* HfZrS2O2 in Cmmm: PBE density 5.879 g cm⁻³, nearest-neighbor distance averaged over all atoms 2.261 Å, lattice parameter a 6.869 Å, lattice parameter b 8.844 Å, length of lattice vector c 3.402 Å, O–neighbour distance averaged over the 3 closest atoms 2.138 Å
* Zn$_{2}$SSe in R3m, (11$\bar{2}$0) surface plane, 5.8 Å slab: LDA calculated minimum direct energy gap 2.146 eV
* MoW$_{2}$GeSi$_{5}$ in Cm, neutral Si antisite on the W site (Si$_{\mathrm{W}}$) (next to 1 Ge and 9 Si), 27-atom supercell, referenced to the pure elements: PBE formation energy 4.28 eV
* B$_{2}$PN in Cm: LDA K$_{0}$ 239 GPa
* Pt$_{2}$TiTe$_{2}$Se$_{4}$, ultrathin sheet: PBEsol (remark: doubtful) electron affinity (EA) 4.33 eV
* Ge$_{3}$Si in R3m, (11$\bar{2}$0) surface plane, H-terminated 10.0 Å slab: HSE06@PBE VBM depth below vacuum 4.77 eV
* Ni$_{2}$Co$_{2}$Si$_{7}$Ge in Fmm2, In-for-Si substitution (In$_{\mathrm{Si}}$) (site 1 of 5), 1 out of 14: LDA (remark: doubtful: it includes the strain energy of another functional's geometry) substitutional energy 1.56 eV
* AlGa2N3 in Imm2: PBE (remark: doubtful: it includes the strain energy of another functional's geometry) formation energy per atom -0.68 eV per atom
* PtCdAl$_{4}$ intermetallic in R$\bar{3}$m, (11$\bar{2}$0) surface plane, 8.5 Å slab: PBEsol nearest-neighbor distance averaged over all atoms 2.529 Å, slab thickness between the outermost nuclei 7.128 Å, minimum atomic pair distance r$_{min}$ 2.424 Å
* CeAgZnAs2 in P3m1, (11-20) surface, 6.5 Å film: PBE largest atomic spin magnetic moment 1.009 Bohr magnetons
* half-Heusler NiScSb, (110) surface plane, 6.4 Å slab: PBEsol surface energy σ 1.60 J/m^2
* aluminum gallium oxide AlGaO$_{3}$ in Pm: rSCAN (remark: doubtful: it includes the strain energy of another functional's geometry) E$_{mix}$ (ref. Al$_{2}$O$_{3}$ and Ga$_{2}$O$_{3}$, both R3m) 8.578 meV per atom
* silver subfluoride (Ag2F) in P-3m1, Bi substituting for Ag, 1 in 18: r2SCAN lattice parameter a 3.028 Å, length of lattice vector c 5.776 Å, ⟨d⟩ from the doped site to its 3 NNs 2.652 Å, per-atom volume change ΔV/V$_{0}$ 3.178 %
* CrRu2Si in Fm-3m, (110) surface, 8.3 Å film: PBEsol (remark: not the ground state) surface energy σ 2.65 J/m^2
* vanadium tantalum carbide VTaC$_{2}$ in P4/mmm: r²SCAN+D3(BJ)+SOC density of states N(E) averaged over approximately E$_{F}$ ± 0.4 eV 0.488 states/eV per atom
* Co$_{2}$AgCu$_{4}$ intermetallic in C2/m: EAM (force field) mean atomic volume 12.7 Å³ per atom
* tetragonal LaOBiS$_{2}$: r2SCAN calculated E$_{gap}$ 1.10 eV [experimental value: band gap 1.1 eV (layered BiS2-type, ceramic, 300 K, ultraviolet photoemission)]
* Ga5As4Sb in Cm: PBEsol G$_{Hill}$ 39.92 GPa, VRH Young's modulus 99.39 GPa, Poisson's ratio (Voigt–Reuss–Hill average) 0.245, H$_{V}$ (empirical estimate) 6.028 GPa, longitudinal wave velocity of the polycrystalline aggregate 4.687 km s⁻¹, speed of sound (shear waves, polycrystal) 2.724 km s⁻¹
* rock-salt sodium chloride, (110) surface plane, 9.9 Å slab: PBEsol surface energy σ 0.36 J/m^2 [experimental value: NaCl (Fm-3m): surface energy 0.3 J/m² (in air, splitting)]
* zinc-blende SiGe: PBE lattice parameter a 5.600 Å, density 3.809 g cm⁻³, nearest-neighbor distance averaged over all atoms 2.425 Å, shortest distance between non-H atoms 2.425 Å
* AgAl intermetallic in R$\bar{3}$m, (11$\bar{2}$0) surface plane, 5.8 Å slab: PBEsol nearest-neighbor distance averaged over all atoms 2.634 Å, slab thickness between the outermost nuclei 4.216 Å, minimum atomic pair distance r$_{min}$ 2.619 Å
* 3R-molybdenum diselenide, ultrathin sheet, 2 layers thick: rev-vdW-DF2 (remark: doubtful) VBM depth below vacuum 5.31 eV
* hafnon (hafnium silicate), (110) surface plane, 9.3 Å slab: revPBE electron affinity (EA) 3.02 eV
* β-germanium nitride, (0001) surface plane, 4.6 Å slab: PBE0@PBE VBM depth below vacuum 7.30 eV
* BST50 (BaSrTi$_{2}$O$_{6}$) in P4mm, neutral missing Ti atom (v$_{\mathrm{Ti}}$) (6-fold site), 40 atoms per supercell: LAK calculated widest DOS gap near the Fermi level E$_{F}$ 2.090 eV, calculated energy of the lowest unoccupied state relative to the highest occupied state 0.000 eV [experimental value: Ba0.5Sr0.5TiO3 (alloy, Pm-3m): optical gap 3.05 eV (film, spin-coated at 5500 rpm on Si, annealed at 850 C, Tauc plot from reflectance)]
* hafnium germanate (HfGeO$_{4}$) in Cmmm, (100) surface plane, 6.5 Å slab: HSE06@PBE VBM depth below vacuum 9.31 eV
* InBiSb$_{2}$Te$_{6}$ in Cm: PBE+D3(BJ) formation energy per atom -0.18 eV per atom
* HfZrNbTe6, Br substituting for Te (next to 1 Hf and 2 Zr) in a sheet, 1 in 18: PBE (remark: doubtful) electron work function 4.57 eV
* PdSe2 in Pa-3, (001) surface, 6.2 Å film: PBE density of states N(E) averaged over approximately E$_{F}$ ± 0.2 eV 0.245 states/eV per atom
* barium lanthanum tantalum oxide Ba$_{2}$LaTaO$_{6}$ in C2/m, (010) surface plane, 6.1 Å slab: PBEsol VBM depth below vacuum 4.24 eV
* scandium zinc indium oxide ScZnInO$_{4}$ in Imma, Mn-for-Sc substitution (Mn$_{\mathrm{Sc}}$), 1 out of 4: PBE lattice parameter a 6.212 Å, lattice parameter b 6.304 Å, length of lattice vector c 9.019 Å, ⟨d⟩ from the doped site to its 6 NNs 2.082 Å, per-atom volume change ΔV/V$_{0}$ -1.129 %
* AgAlSb4O12 in P2/m, neutral F interstitial, 36-atom cell, from the pure elements: PET-MAD-S 1.6 (machine-learned potential) formation energy -0.23 eV